Formula, Symmetry, Method, Atomic volume [Å³ per atom], observed
rhombohedral manganese sulfite (MnSO3), No. 148, r²SCAN+U, 12.9, volume 12.82 Å³/atom (diffraction)
K2W4O13, P-1, r²SCAN+rVV10, 14.5, -